r2SCAN run on tetragonal SnAlAsSe (No. 123) finished: calculated band gap = 0.0 eV
r2SCAN+D3(BJ) run on orthorhombic GaB7N8 (No. 44), at p = 0.5 GPa finished: calculated band gap = 1.5 eV
HSE06@PBE run on orthorhombic tridymite (SiO2) (C2221) finished: calculated band gap = 7.4 eV; vs measured: SiO2 (phase not stated): band gap 9.0 eV (indirect)
PBE run on tetragonal Ni-Ag-Cu-Sn compound Ni4AgCuSn2 (No. 123), -3% (100) biaxial strain, out-of-plane dimension fixed finished: calculated band gap = 0.0 eV
PBEsol run on rhombohedral magnesium zinc oxide MgZn4O5 (No. 166) finished: calculated band gap = 1.3 eV; vs measured: Mg0.2Zn0.8O (wurtzite, P63mc): band gap 3.58 eV (film, 300 K, UV-Vis transmittance and reflectance)
LDA run on α-InI3O9 (remark: doubtful: it relaxed to a cell whose proportions differ from the given one's by over 8%) finished: calculated band gap = 2.1 eV
PBE+SOC run on cubic HfO2 finished: calculated band gap = 3.8 eV; vs measured: HfO2 (phase not stated): band gap 5.9 eV
PBE run on tetragonal Eu-Na-In-Hg compound EuNaInHg (No. 129) finished: calculated band gap = 0.0 eV